DFT results

compound  symmetry  case  method  remark  result  lab value
SnGe4SSe4  Cm, #8  V_Se[0] (site 4 of 4), 30-atom cell  HSE06  -  computed widest gap near the Fermi level 0.483 eV; computed gap between filled and empty levels 0.483 eV  -
CuAlS2 (copper aluminum sulfide)  P-4m2, #115  Te_S, 1 in 32  HSE06  -  computed widest gap near the Fermi level 2.534 eV; computed gap between filled and empty levels 2.534 eV  undoped CuAlS2 (chalcopyrite, I-42d): band gap = 3.49 eV
ZnTiSiO5  Cc, #9  -  B3PW91  -  computed widest gap near the Fermi level 5.123 eV; computed gap between filled and empty levels 5.123 eV  -
MgAg2GeS4  I-4  Pb substituting for Ge, 1 in 5  DSH+SOC  -  computed widest gap near the Fermi level 2.338 eV; computed gap between filled and empty levels 2.338 eV  -
TiS2 (titanium(IV) sulfide)  -  Nb_Ti in a sheet, 1 in 12  GFN1-xTB (tight binding)  -  computed widest gap near the Fermi level 0.354 eV; computed gap between filled and empty levels 0.000 eV  -
ordered GaSe0.5S0.5  Cm, #8  V_Se[0] (site 3 of 3), 36-atom cell  HSE06+D3(BJ)  -  computed widest gap near the Fermi level 1.424 eV; computed gap between filled and empty levels 1.424 eV  -
2H-vanadium(IV) selenide  -  -  SCAN0  doubtful  computed widest gap near the Fermi level 1.048 eV; computed gap between filled and empty levels 1.048 eV  -
AlBN2  P3m1, #156  Ge_B, 1 in 9  revTPSS  -  computed widest gap near the Fermi level 2.038 eV; computed gap between filled and empty levels 0.231 eV  -
AgCdAlTe3  Cm, #8  Sn_Al, 1 in 6  HSE06+SOC  doubtful: the cells may be in different spin or electronic states, so their differences needn't come from the stated change  computed widest gap near the Fermi level 0.289 eV  -
Ruddlesden-Popper dibarium stannate  I4/mmm, #139  Bi_Sn, 1 in 5  SOGGA  -  computed widest gap near the Fermi level 1.764 eV; computed gap between filled and empty levels 0.000 eV  -
ordered BeSe0.5Te0.5  I-42d, #122  -  r²SCAN+rVV10  -  computed widest gap near the Fermi level 2.570 eV; computed gap between filled and empty levels 2.570 eV  -
GaAl5PAs5  Pmm2, #25  Ge_P, 1 in 4  HSE06  -  computed widest gap near the Fermi level 1.634 eV; computed gap between filled and empty levels 0.000 eV  -
In2GaAlN4  Amm2, #38  O_N (next to 2 Ga and 2 In), 12.5% O  HSE06  -  computed widest gap near the Fermi level 1.012 eV; computed gap between filled and empty levels 0.000 eV  -
Ag2Te3Mo3O16  C2, #5  Te_i[0], 24-atom cell  HSE06  doubtful  computed widest gap near the Fermi level 1.036 eV  undoped Ag2Te3Mo3O16 (C2): band gap = 2.85 eV
WO3  P-421m  Zn substituting for W, 1 in 8  DD-RSH-CAM  doubtful  computed widest gap near the Fermi level 1.629 eV  undoped WO3 (P21/c): band gap = 2.76 eV
HgWO4 (mercury(II) tungstate)  C2/c, #15  S_O (4-fold site), 1 in 16  CAM-B3LYP  -  computed widest gap near the Fermi level 6.216 eV; computed gap between filled and empty levels 6.216 eV  -
CsSnSb  P3m1, #156  -  SCAN+rVV10  -  computed widest gap near the Fermi level 0.316 eV; computed gap between filled and empty levels 0.316 eV  -
SrWO4  C2/c  -  HSE06  -  computed widest gap near the Fermi level 6.173 eV; computed gap between filled and empty levels 6.173 eV  -
chalcopyrite-type CuPN2  -  Pt_P, 10% Pt  PBEsol  doubtful: the moment doesn't fit the electron count, so bands are partly filled on this k-mesh  computed widest gap near the Fermi level 1.157 eV; computed gap between filled and empty levels 0.000 eV  -
ThNAt  P4/nmm, #129  H_i[0], 24-atom cell  TASK  -  computed widest gap near the Fermi level 1.744 eV; computed gap between filled and empty levels 1.278 eV  -
Na5GaGe2  P21/m  neutral Ga-on-Na antisite (12-fold site), 32-atom cell  DD-r²SCANH+SOC  -  computed widest gap near the Fermi level 0.299 eV; computed gap between filled and empty levels 0.299 eV  -
Ruddlesden-Popper Ba2ZrO4  I4/mmm, #139  Au_Zr, 1 in 5  HSE06  doubtful  computed widest gap near the Fermi level 1.990 eV  -
MgGeAs2  I-42d  In substituting for Ge, 1 in 8  vdW-DF3-opt1  -  computed widest gap near the Fermi level 0.551 eV; computed gap between filled and empty levels 0.000 eV  -
Sr2SnO4 (distrontium stannate)  Cmce, #64  Sr-site vanadium, 25% V  HSE06  -  computed widest gap near the Fermi level 2.711 eV; computed gap between filled and empty levels 2.711 eV; net spin moment of the cell 1 μB; largest spin moment on one atom 0.775 μB  undoped Sr2SnO4 (Cmce): optical gap = 4.6 eV (roughly, at an unstated temperature, by optical absorption)